Calculated properties

| formula | space group | system | experiment | theory | remark | result |
|---|---|---|---|---|---|---|
| Hf₃SSe₃Te₂ | Cm | -1.5% uniaxial strain along [010] | - | MS1 | - | calculated energy gap 0.00 eV |
| In₃Ti₂Hf₃ | Immm | - | - | HSE | - | K0 111 GPa |
| ZnO | P3m1 | +1.2% uniaxial strain along [11-20] | unstrained ZnO (P63mc): hole mass = 0.59 m_e (overall value) | GGA-PBEsol | - | hole eff. mass (directional harmonic avg.) 0.386 m_0; median energy of optical transitions 5.720 eV; total energy per atom referenced to zero strain 0.588 meV atom⁻¹; uniaxial stress (tension positive) 1.390 GPa |
| C₄H₇I₂NTe₂ | Cc | - | - | r2SCAN+SOC | doubtful | hole eff. mass (directional harmonic avg.) 2.869 m_0 |
| C₃H₆NSb | C2/c | at 3 GPa | - | r2SCAN+D3(BJ) | - | lowest optical phonon frequency at Γ (imaginary shown as negative) 38.69 cm⁻¹ |
| PbFeMn₂ | P4/mmm | - | - | rMS-RPBEl | - | E_f 0.28 eV per atom |
| IrLa₆O₁₂ | R-3 | - | - | mBEEF | doubtful: it includes the strain energy of another functional's geometry | E_f -3.20 eV per atom |
| ordered InBr₁.₅I₁.₅ | P-6 | at 3 GPa | - | rev-vdW-DF2 | - | average volume per atom 31.2 Å³ per atom |
| Ca2FeRu3Si2P2 | Ima2 | - | - | WC | - | calculated energy gap 0.00 eV |
| SnCdAg₂TeS₂Se | Cm | +2.4% uniaxial strain along [010], other dimensions held | - | LDA | - | calculated energy gap 0.00 eV |
| PtZrS₄ | C2/m | - | - | rVV10 | - | average volume per atom 21.6 Å³ per atom |
| USSe | Pnma | - | - | HSE | - | maximum local spin moment 1.911 μ_B |
| AgH2OCl | Pmma | - | - | r²SCAN | doubtful | hole eff. mass (directional harmonic avg.) 1.093 m_0 |
| Ni₂Pt₂CoFe | P-6m2 | at 6 GPa | - | r²SCAN | - | electronic density of states near the Fermi level (within about 0.2 eV) 0.639 states/eV per atom; spin polarization near the Fermi level -57.33 %; maximum local spin moment 3.193 μ_B |
| K₂CaSe₂ | P-3m1 | +1.6% biaxial strain in the (10-10) plane | - | PET-OMat-S (machine-learned potential) | - | total energy per atom referenced to zero strain 1.405 meV atom⁻¹; average in-plane stress (tensile positive) 0.406 GPa |
| Al₂Cu₃CoHf₂ | P3m1 | - | - | HSE | doubtful: it includes the strain energy of another functional's geometry | E_f -0.29 eV per atom |
| C₄H₁₂Br₆O₄Ta₂ | P-1 | - | volume = 14.38 Å³/atom (100 K, diffraction) | SevenNet-l3i5+D3(BJ) (machine-learned potential) | doubtful: it relaxed to a cell whose proportions differ from the given one's by over 8% | average volume per atom 14.6 Å³ per atom |
| RuCo2Ni2Si10 | R3m | - | - | WC | - | electronic density of states near the Fermi level (within about 0.4 eV) 0.279 states/eV per atom |
| Nb₂PtSe₆ | C2/m | - | - | rev-vdW-DF2 | - | average volume per atom 22.0 Å³ per atom |
| Ga₃Co₂Fe | P4/mmm | - | - | LDA | - | average volume per atom 11.3 Å³ per atom |
| GaTiIr₂ | Fm-3m | - | - | LDA | - | electronic density of states near the Fermi level (within about 0.2 eV) 1.346 states/eV per atom; average electron speed at the Fermi level 1.876 10⁵ m/s |
| PbLa2O4 | Fd-3m | - | - | GGA-PBEsol | - | average volume per atom 19.3 Å³ per atom |
| BaLaFeSnO6 | Pc | - | - | CAM-B3LYP | not the ground state | calculated energy gap 6.17 eV |
| Ti₂SiSbTe₂ | P-4m2 | - | - | r2SCAN+D3(BJ) | - | E_f -0.55 eV per atom |
| PtZrSi | P-62m | - | - | GGA-PBEsol | - | second-order elastic constant C44 107.3 GPa; isotropic Poisson ratio (VRH) 0.299; longitudinal sound speed in the polycrystalline material 5.441 km s⁻¹; transverse sound velocity vt of the polycrystalline aggregate 2.913 km s⁻¹; ΘD (elastic) 383.3 K |
| GeSnC | Imma | - | - | BEEF-vdW | doubtful: the cells may differ in a second way, such as a distortion that only some of them made, so their differences needn't come from the stated change | electronic density of states near the Fermi level (within about 0.4 eV) 0.261 states/eV per atom |
| Ru₃VNbSi₂ | R3m | - | - | GGA-PBEsol | - | average volume per atom 14.4 Å³ per atom |
| In₂Au | Fm-3m | +3% biaxial strain in the (110) plane | unstrained In2Au (Fm-3m): volume = 22.91 Å³/atom (diffraction) | HSE | - | average volume per atom 24.5 Å³ per atom |
| Rh₂GeAs | Pmc2₁ | - | - | WC | doubtful: it includes the strain energy of another functional's geometry | E_f -0.53 eV per atom |
| ordered W₁.₅Mo₀.₅Si | Fmm2 | on the lattice of Ta3MoSi2 | - | r²SCAN | - | electronic density of states near the Fermi level (within about 0.2 eV) 0.646 states/eV per atom |
| V₂Hf₂C₃N | R-3m | - | - | PET-MAD-S 1.6 (machine-learned potential) | - | average volume per atom 10.5 Å³ per atom |
| Ag5FCl4 | I4/mmm | - | - | GGA-PBEsol | - | calculated energy gap 0.20 eV |